Computed values

r2SCAN gives ordered In₀.₅Ga₁.₅GeS [Pc] an ionisation energy of a hydrogen-like donor of 4.6 meV, an effective Bohr radius of a hydrogenic donor of 101.2 Å and a static dielectric constant for point-charge screening of 15.3.
r2SCAN predicts that a neutral S vacancy in NaSr4SiS4 [Ccce] (S-rich) has an energy of formation of 5.04 eV.
r2SCAN gives CaTi2Nb4N10 [P21/m] a formation energy per atom of -1.26 eV per atom.
HSE06 predicts that Ca3Ga2As2S2 [R-3m] has a computed direct band gap of 1.14 eV and a computed band gap in the presence of spin-orbit coupling of 0.94 eV.
r2SCAN gives Ti₃ScC₃N [P4/nmm] a formation energy per atom of -1.26 eV per atom.
r2SCAN predicts that rock-salt magnesium selenide(100) surface [Fm-3m] has an E_surf of 0.40 J m⁻².
optB86b-vdW gives BaInI2F [P4/nmm] a formation energy per atom of -1.99 eV per atom.
r²SCAN+rVV10 predicts that the (10-10) surface of InGa3S5 [R32] has an E_surf of 0.26 J m⁻².
r2SCAN gives CoPtP [Pmn21] an average volume per atom of 13.0 Å^3/atom.
r²SCAN+rVV10 gives Zn₂AsBr [Pna2₁] an average volume per atom of 24.5 Å^3/atom.
HSE06 gives Al₂Cu₂Si₃P₄Se₄ [P-4] a total magnetic moment per atom of 0.00 Bohr magnetons per atom.
r2SCAN gives Pd₃Re₂(0001) surface [R-3m] a work function of 4.22 eV.
r²SCAN+rVV10 predicts that Sr₃₂Te₃₁ [Pm-3m] (spin-paired calculation) has a formation energy per atom of -2.00 eV per atom.
r²SCAN+rVV10 predicts that Ag2Te [P212121] has an average volume per atom of 22.8 Å^3/atom. Experiment gives Ag2Te (P21/c) a volume of 22.56 Å³/atom (297 K, diffraction).
r2SCAN predicts that the (310) surface of FeCoAl2 [I4/mmm] has an E_surf of 2.52 J m⁻².
r²SCAN+rVV10 predicts that AgK₂ [P6₃/mmc] has a formation energy per atom of 0.21 eV per atom.
r²SCAN+rVV10 gives K2SeS4 [C2] a density ρ of 2.15 g/cm³, a formation energy ΔEcp relative to the most competing phases of 67 meV/atom and an energy of cohesion of 3.06 eV per atom.
r2SCAN gives Mn5FeCr6N12 [P4/mmm] an elastic shear modulus of 154 GPa and a Young modulus of 383 GPa.
r2SCAN predicts that ZnCuLa [Pnma] has a density ρ of 7.12 g/cm³, a formation energy ΔEcp relative to the most competing phases of 7 meV/atom, an energy of cohesion of 3.39 eV per atom and a total DOS at the Fermi energy of 0.57 per eV per atom.
r2SCAN gives Ga4BN5 [P-4m2] an ionisation energy of a hydrogen-like donor of 54.2 meV, an effective Bohr radius of a hydrogenic donor of 15.0 Å and a static dielectric constant for point-charge screening of 8.8.
r2SCAN gives ZnCu₃LiSi₂S₇(130) surface [Cc] an E_surf of 0.45 J m⁻².
r²SCAN+rVV10 gives wolframite-type nickel molybdate(010) surface a VBM depth below vacuum (semi-local functional) of 6.38 eV and a depth of the conduction band minimum below the vacuum level in semilocal DFT of 4.57 eV.
HSE06 gives SnHf₂O₅ [C2/c] a computed band gap in the presence of spin-orbit coupling of 3.38 eV and a formation energy ΔEcp relative to the most competing phases of 33 meV/atom.
r²SCAN+U predicts that TlFeB₂O₆ [R-3] has a total magnetic moment per atom of 0.00 Bohr magnetons per atom.
r2SCAN gives IrLa(112) surface [I4₁md] (remark: perhaps lowered by a distortion) an E_surf of 0.34 J m⁻².
r2SCAN gives ordered Ba₀.₅Ca₀.₅MgNbN₃ [Pmmn] a density ρ of 4.85 g/cm³, a formation energy ΔEcp relative to the most competing phases of 67 meV/atom and an energy of cohesion of 5.31 eV per atom.
optB86b-vdW predicts that GaS₂(001) surface [P-4m2] has an E_surf of 0.16 J m⁻².
r2SCAN predicts that GaHg₂AgSe₄(102) surface [I-4] has an E_surf of 0.26 J m⁻².
HSE06+D3 predicts that In3AsSe6 [P-1] has a computed band gap of 0.99 eV.
r2SCAN predicts that GaNiPt₂ [Fmmm] has a site magnetic moment (max.) of 0.68 Bohr magnetons, a saturation magnetic polarisation Js of 0.18 T, a magnitude of the spin polarisation P at the Fermi energy of 54 % and a magnetic energy difference ΔE = E_other − EFM (lowest-energy other order) of 14 meV per magnetic atom.
HSE06 gives wurtzite zinc sulfide [P6₃mc] a computed direct band gap of 3.49 eV. When it is measured, the band gap is 3.91 eV (2H, 2 K, gap at Gamma).
r2SCAN gives the He interstitial in Hf₅Sc₂N₈ [I4/mmm] (remark: in a cell of 15 atoms) an interstitial helium binding energy of -0.74 eV and a ΔV_rel(He_i) of 1.6 Å^3.